Computed values

compound & symmetry & functional & result & experimental value \\
\hline
HfTe2 & P-3m1 & r2SCAN meta-GGA & root-mean-square Fermi velocity 4.41 10⁵ m/s; plasma frequency along a 2.10 eV; plasma frequency along b 2.10 eV; plasma frequency along c 0.91 eV; mean plasma frequency within the layers in r2SCAN 2.10 eV & - \\
ordered Cd0.2Zn0.8Se & #119 & HSE06 hybrid DFT & volume 24.3 Å³ per atom & - \\
rock-salt YSb & Fm-3m & r2SCAN+rVV10 & volume 29.6 Å³ per atom & volume 29.28 Å³/atom (diffraction) \\
B19 Mg0.5Cd0.5 & - & r2SCAN meta-GGA & phonon-limited resistivity at 300 K along the best direction in r2SCAN 5.38 μΩ cm; ratio of the highest to the lowest resistivity by direction in r2SCAN 1.46; phonon-limited resistivity at 77 K by Ziman's formula in r2SCAN 1.20 μΩ cm; rise of the phonon-limited resistivity with temperature at 300 K in r2SCAN 0.353 % per K; Drude lifetime of the electrons at 300 K in r2SCAN 16.2 fs; plasma energy in r2SCAN 6.84 eV & - \\
La2MgMnO6 & #148 & HSE06 hybrid DFT & strongest infrared line in HSE06 376 cm⁻¹; strength of the strongest infrared line in HSE06 2123 km/mol per formula unit; strength per volume of all the infrared lines in HSE06 81.39 km/mol per Å³; share of the strongest infrared line in the strength of all, in HSE06 23 %; highest vibration at Γ, without the longitudinal shift, in HSE06 735 cm⁻¹ & - \\
NaGe3SbTe5 & #8 & r2SCAN+rVV10 & volume 28.6 Å³ per atom & - \\
SbSiSe & Pnna & HSE06+D3 & calculated band gap 2.05 eV & - \\
Bi4Te(01-15) slab & #164 & r2SCAN+rVV10 & work function 4.12 eV & - \\
indium(II) telluride & #221 & r2SCAN+rVV10, with independent particles & film's extinction coefficient k at 193 nm 2.18; film's refractive index n at 193 nm 0.97 & - \\
Zr2NiGa3 & #8 & r2SCAN meta-GGA & resistivity at 300 K of a square wire 8 nm wide in r2SCAN, with any correction for spin-orbit coupling 56.4 μΩ cm; Drude lifetime of the electrons at 300 K in r2SCAN, with any correction for spin-orbit coupling 10.9 fs; phonon-limited resistivity at 77 K by Ziman's formula 6.79 μΩ cm; plasma energy in r2SCAN, with any correction for spin-orbit coupling 3.29 eV; rise of the phonon-limited resistivity with temperature at 300 K in r2SCAN, with any correction for spin-orbit coupling 0.358 % per K; ratio of the highest to the lowest resistivity by direction in r2SCAN, with any correction for spin-orbit coupling 1.74 & - \\
Th2HfB6C3 & #191 & r2SCAN meta-GGA & energy of formation -0.67 eV per atom & - \\
Sr3Ge2O7 & #14 & HSE06 hybrid DFT & calculated least direct gap 5.29 eV & - \\